[r2SCAN+rVV10] rhombohedral Br6 In1 Tl1 Zr1 in R3: D_calc = 5.151 g/cm3, mean nearest-neighbour distance = 2.781 Å, cell parameter a = 7.484 Å, cell parameter along the c axis = 17.74 Å, average bond length from Tl to its 9 closest atoms = 3.567 Å, average bond length from In to its 9 closest atoms = 3.573 Å
[PBEsol] tetragonal ordered AgAl0.5Ga0.5Te2 in I-4: D_calc = 5.718 g/cm3, mean nearest-neighbour distance = 2.662 Å, cell parameter a = 6.277 Å, cell parameter along the c axis = 12.13 Å, average bond length from Al to its 4 closest atoms = 2.635 Å, average bond length from Ga to its 4 closest atoms = 2.638 Å
[PBEsol] In2AsSb in P-4m2 (remark: doubtful): D_calc = 5.641 g/cm3
[HSE06] rhombohedral ordered SrSi0.5Ge0.5H6 in R-3m: D_calc = 2.967 g/cm3, mean nearest-neighbour distance = 1.741 Å, cell parameter a = 6.681 Å, cell parameter along the c axis = 12.51 Å, average bond length from Ge to its 6 closest atoms = 1.669 Å, average bond length from Si to its 6 closest atoms = 1.593 Å
[HSE06] monoclinic ordered AuRhGeSe3.5S0.5 in Cm: D_calc = 7.508 g/cm3, mean nearest-neighbour distance = 2.455 Å, cell parameter a = 12.76 Å, lattice parameter b = 7.527 Å, cell parameter along the c axis = 7.516 Å, conventional unit cell angle β = 125.4 deg
[r²SCAN] tetragonal ordered Zr0.5Ti1.5CuAu3 in I4mm: D_calc = 12.90 g/cm3, mean nearest-neighbour distance = 2.745 Å, cell parameter a = 4.820 Å, cell parameter along the c axis = 17.11 Å, average bond length from Zr to its 10 closest atoms = 2.815 Å, average bond length from Ti to its 10 closest atoms = 2.810 Å
[r²SCAN] Hf2VN2 in C2/m: D_calc = 11.61 g/cm3, mean nearest-neighbour distance = 2.073 Å, cell parameter a = 9.919 Å, lattice parameter b = 4.576 Å, cell parameter along the c axis = 6.096 Å, conventional unit cell angle β = 115.6 deg
[r²SCAN] monoclinic Al5 As1 In1 N5 in Cm: D_calc = 4.311 g/cm3, mean nearest-neighbour distance = 1.954 Å, cell parameter a = 5.648 Å, lattice parameter b = 10.14 Å, cell parameter along the c axis = 5.310 Å, conventional unit cell angle β = 91.40 deg
[r²SCAN] cubic Ir2 Ti1 in Fd-3m: D_calc = 15.12 g/cm3, mean nearest-neighbour distance = 2.708 Å, cell parameter a = 7.242 Å, average bond length from Ir to its 6 closest atoms = 2.560 Å
[PBEsol] monoclinic Ag1 Cu1 Sb2 in Pm: D_calc = 8.570 g/cm3, mean nearest-neighbour distance = 2.705 Å, average bond length from Ag to its 9 closest atoms = 2.860 Å, average bond length from Cu to its 9 closest atoms = 2.853 Å
[r²SCAN] monoclinic Pb4 Se4 Sn1 Te4 Zn3 in C2/m: D_calc = 7.338 g/cm3, mean nearest-neighbour distance = 2.825 Å, cell parameter a = 14.46 Å, lattice parameter b = 8.716 Å, cell parameter along the c axis = 8.715 Å, conventional unit cell angle β = 125.7 deg
[r²SCAN] orthorhombic Fe3 Ni5 in Cmmm: D_calc = 8.688 g/cm3, mean nearest-neighbour distance = 2.483 Å, cell parameter a = 7.067 Å, lattice parameter b = 7.108 Å, cell parameter along the c axis = 3.508 Å, average bond length from Fe to its 12 closest atoms = 2.500 Å
[HSE06] triclinic Hg2 In3 Li3 S2 Se6 in P1: D_calc = 5.175 g/cm3, mean nearest-neighbour distance = 2.512 Å, cell parameter a = 5.965 Å, lattice parameter b = 5.995 Å, cell parameter along the c axis = 11.71 Å, average bond length from Se to its 4 closest atoms = 2.601 Å
[r²SCAN] Hf2ZrVMn2Si4 in Cm: D_calc = 7.876 g/cm3, mean nearest-neighbour distance = 2.429 Å, cell parameter a = 9.559 Å, lattice parameter b = 3.908 Å, cell parameter along the c axis = 9.284 Å, conventional unit cell angle β = 118.7 deg
[r²SCAN] tetragonal Hg2 S4 Sn1 Zn1 in P-42m: D_calc = 5.722 g/cm3, mean nearest-neighbour distance = 2.464 Å, cell parameter a = 6.031 Å, cell parameter along the c axis = 5.692 Å, average bond length from Hg to its 4 closest atoms = 2.589 Å, average bond length from Zn to its 4 closest atoms = 2.357 Å
[r²SCAN] ZrTiFe4Zn40 in F-43m: D_calc = 7.708 g/cm3, mean nearest-neighbour distance = 2.548 Å, cell parameter a = 13.69 Å, average bond length from Zr to its 16 closest atoms = 3.020 Å, average bond length from Ti to its 16 closest atoms = 2.982 Å
[r²SCAN] CoNi3Au2Cu2N2 in Fmmm: D_calc = 11.50 g/cm3, mean nearest-neighbour distance = 2.061 Å, cell parameter a = 7.491 Å, lattice parameter b = 7.625 Å, cell parameter along the c axis = 7.928 Å, average bond length from Ni to its 2 closest atoms = 1.896 Å
[HSE06] monoclinic ordered Mg0.125Hg0.125Cd0.75S0.5Se0.5 in Pm: D_calc = 5.177 g/cm3, mean nearest-neighbour distance = 2.566 Å, cell parameter a = 7.330 Å, lattice parameter b = 4.243 Å, cell parameter along the c axis = 14.07 Å, conventional unit cell angle β = 100.1 deg
[r²SCAN] rhombohedral Al4 Co3 Pt1 in R3: D_calc = 7.835 g/cm3, mean nearest-neighbour distance = 2.402 Å, cell parameter a = 6.603 Å, cell parameter along the c axis = 8.079 Å, average bond length from Pt to its 7 closest atoms = 2.538 Å, average bond length from Co to its 7 closest atoms = 2.491 Å
[r²SCAN] rhombohedral Ta3 Ti1 V6 W2 in R3m: D_calc = 11.35 g/cm3, mean nearest-neighbour distance = 2.678 Å, cell parameter a = 5.064 Å, cell parameter along the c axis = 24.99 Å, average bond length from Ta to its 16 closest atoms = 3.010 Å, average bond length from Ti to its 16 closest atoms = 3.008 Å
[PBEsol] orthorhombic Cs2 Pt3 S4 in Fmmm: D_calc = 6.843 g/cm3, mean nearest-neighbour distance = 2.639 Å, cell parameter a = 6.418 Å, lattice parameter b = 10.90 Å, cell parameter along the c axis = 13.58 Å, average bond length from Pt to its 4 closest atoms = 2.345 Å [measured: a = 6.39, b = 10.86, c = 13.6 Å (diffraction, on the paper's own axes)]
[HSE06] tetragonal As1 Bi3 F4 Sr4 Zn4 in I4mm: D_calc = 6.496 g/cm3, mean nearest-neighbour distance = 2.597 Å, cell parameter a = 6.106 Å, cell parameter along the c axis = 19.06 Å, average bond length from Bi to its 4 closest atoms = 2.805 Å, average bond length from As to its 4 closest atoms = 2.593 Å
[r²SCAN] cubic ordered FeSi0.25Ge0.75 in Im-3m: D_calc = 8.624 g/cm3, mean nearest-neighbour distance = 2.448 Å, cell parameter a = 5.654 Å, average bond length from Si to its 8 closest atoms = 2.448 Å, average bond length from Ge to its 8 closest atoms = 2.448 Å
[PBEsol] HgMg2TeSSe in Pm: D_calc = 4.847 g/cm3, mean nearest-neighbour distance = 2.567 Å, average bond length from S to its 4 closest atoms = 2.504 Å, average bond length from Te to its 4 closest atoms = 2.758 Å
[r²SCAN] Ba3In2P4 in C2/m: D_calc = 4.711 g/cm3, mean nearest-neighbour distance = 2.759 Å, cell parameter a = 14.78 Å, lattice parameter b = 4.379 Å, cell parameter along the c axis = 10.09 Å, conventional unit cell angle β = 124.2 deg
[PBEsol] cubic Hf3 N4 U1 in Pm-3m: D_calc = 14.32 g/cm3, mean nearest-neighbour distance = 2.291 Å, cell parameter a = 4.582 Å, average bond length from U to its 6 closest atoms = 2.291 Å, average bond length from Hf to its 6 closest atoms = 2.291 Å
[HSE06] triclinic ordered YSe1.5S0.5 in P1: D_calc = 4.844 g/cm3, mean nearest-neighbour distance = 2.644 Å, mean nearest-neighbour (NN) separation for sulfur = 2.220 Å, mean nearest-neighbour (NN) separation for selenium = 2.645 Å
[r²SCAN] tetragonal O1 Pb1 Sn1 Sr2 in P4/mmm: D_calc = 6.492 g/cm3, mean nearest-neighbour distance = 2.756 Å, cell parameter a = 5.083 Å, cell parameter along the c axis = 5.120 Å, average bond length from Sr to its 2 closest atoms = 2.541 Å, average bond length from Pb to its 2 closest atoms = 2.560 Å
[r²SCAN] Pb2Si3Ge5 in Imm2: D_calc = 5.742 g/cm3, mean nearest-neighbour distance = 2.457 Å, cell parameter a = 4.102 Å, lattice parameter b = 20.77 Å, cell parameter along the c axis = 5.849 Å, average bond length from Si to its 4 closest atoms = 2.436 Å
[r²SCAN] monoclinic Cd4 Pd1 Pt6 Y4 Zn1 in Cm: D_calc = 11.11 g/cm3, mean nearest-neighbour distance = 2.771 Å, cell parameter a = 19.28 Å, lattice parameter b = 4.584 Å, cell parameter along the c axis = 7.972 Å, conventional unit cell angle β = 114.3 deg
[PBEsol] tetragonal Co1 Cu1 Mn2 Se4 in P-42m (remark: doubtful): D_calc = 5.384 g/cm3, mean nearest-neighbour distance = 2.376 Å, cell parameter a = 5.518 Å, cell parameter along the c axis = 5.552 Å, average bond length from Cu to its 4 closest atoms = 2.376 Å, average bond length from Mn to its 4 closest atoms = 2.392 Å
[PBEsol] monoclinic Hg4 Mg2 S2 Se1 Te3 in Cm: D_calc = 6.456 g/cm3, mean nearest-neighbour distance = 2.633 Å, cell parameter a = 22.61 Å, lattice parameter b = 4.387 Å, cell parameter along the c axis = 7.568 Å, conventional unit cell angle β = 109.4 deg